[r2SCAN+rVV10] BiCdO2Cl in P21/m: volume = 18.5 Å³ per atom [experimental value: volume 18.65 Å³/atom (293 K, diffraction)]
[DFT (r2SCAN)] Sc2MgHf intermetallic in P4/mmm: volume = 23.4 Å³ per atom
[r2SCAN+rVV10] cesium mercury tin telluride (Cs2HgSnTe4) in I-42m, (110) surface: surface energy = 0.27 J/m²
[DFT (r2SCAN)] zirconium titanium germanide (ZrTi2Ge) in P42/n, no spin: density = 5.89 g/cm³, cohesive energy = 5.20 eV/atom, states at Fermi level = 1.058 per eV per atom
[DFT (r2SCAN)] Rh3Pt in I4/mmm: volume = 14.1 Å³ per atom
[the study of a defect (r2SCAN+rVV10, against HSE06's band edges)] SiTeS in P21/c, rhodium interstitial: defect's formation energy in mid-gap, under the growth that favours it = 2.17 eV, interstitial's formation energy in mid-gap, from its element = 0.69 eV
[r2SCANh] calcium tin niobium oxide (CaSn7Nb8O28) in C2: calculated band gap with spin-orbit coupling = 2.75 eV, density = 5.51 g/cm³, energy above competing phases = 116 meV/atom
[DFT (r2SCAN)] ZrAl2 intermetallic in Cmmm: density = 4.48 g/cm³, energy above competing phases = 52 meV/atom, cohesive energy = 4.85 eV/atom, states at Fermi level = 0.29 per eV per atom [experimental value: ZrAl2 (C14, MgZn2 type Laves phase, P63/mmc): density 4.56 g/cm³ (calculated from X-ray cell)]